Simulation summary

HSE06 hybrid DFT run on tetragonal Pu3Pb (P4mm) finished: calculated band gap = 0.00 eV
PET-OMat-S (machine-learned potential) run on orthorhombic PbZn2SnS4 (Pmmm) finished: ΔHf = -0.34 eV per atom
optPBE-vdW run on hexagonal BaAs (P6_3/mmc) finished: ΔHf = -1.06 eV per atom
r²SCAN+rVV10 run on orthorhombic SnSe (Pnma) finished: maximum first-shell bond length around tin = 2.776 Å
MACE-MPA-0 (machine-learned potential) run on Bi2Te3O10 (C2/c) (remark: doubtful: it relaxed to a cell whose proportions differ from the given one's by over 8%) finished: modulus of rigidity (Hill average) = 15.83 GPa, VRH-averaged elastic modulus E = 38.97 GPa, Poisson's ratio (Hill) = 0.231, speed of sound (longitudinal, polycrystalline) = 2.738 km/s, polycrystalline transverse sound velocity = 1.619 km/s, Debye characteristic temperature from elastic data = 205.2 K
N12-SX run on Sr2BiSbO6 (R-3), at 12 GPa finished: calculated min. direct gap = 4.467 eV
DFT (PBEsol) run on monoclinic InGa4N5 (Cm), under an applied pressure of 1.5 GPa finished: calculated min. direct gap = 1.058 eV; vs experimental value: InGa4N5 (alloy, P63mc): band gap 2.58 eV (film, 51 nm, band-edge photoluminescence peak)
vdW-DF-cx run on trigonal WTa2S2Te4 (P3m1) (remark: doubtful: it includes the strain energy of another functional's geometry) finished: ΔHf = -0.38 eV per atom
DFT-LDA run on cubic Cd6TiO8 (Fm-3m) (remark: doubtful: it includes the strain energy of another functional's geometry) finished: ΔHf = -1.61 eV per atom
GFN1-xTB (tight binding) run on 8H-SiC (P63mc), -1.6% biaxial strain in the (11-20) plane finished: harmonic mean of the directional hole effective masses = 0.856 m_0, strain energy per atom = 8.311 meV atom⁻¹, half-trace of the in-plane stress tensor (compression negative) = -7.492 GPa; vs experimental value: unstrained SiC (alpha, wurtzite, P63mc): hole mass 1 m_e (300 K)
PET-OMat-S (machine-learned potential) run on hexagonal TaCu3 (P-6m2) finished: lowest optical phonon frequency at Γ (imaginary shown as negative) = 68.07 cm⁻¹
r2SCAN meta-GGA run on tetragonal Ru2CoNiAl4 (P4mm) finished: V/N = 12.5 Å³ per atom
PET-OMat-S (machine-learned potential) run on tetragonal Ru5CoNi2 (I4/mmm) finished: V/N = 12.8 Å³ per atom
HSE06 hybrid DFT run on monoclinic VAu4 (C2/m), (001) in-plane biaxial strain of -2.4%, no out-of-plane cell relaxation finished: N(E) within ~0.4 eV of EF = 0.214 states/eV per atom, maximum site-projected spin moment = 2.508 Bohr magnetons, strain energy per atom = 19.90 meV atom⁻¹, half-trace of the in-plane stress tensor (compression negative) = -8.363 GPa; vs experimental value: unstrained VAu4 (I4/m): ordered moment 1 μB (for V, pulsed-field magnetization)
SevenNet-0 (machine-learned potential) run on Ga2PSb (P3m1), P3m1 order with 38% unlike pairs finished: ΔHf = -0.22 eV per atom
DFT (PBEsol) run on CoPt6Ni (P4/mmm) finished: calculated band gap = 0.00 eV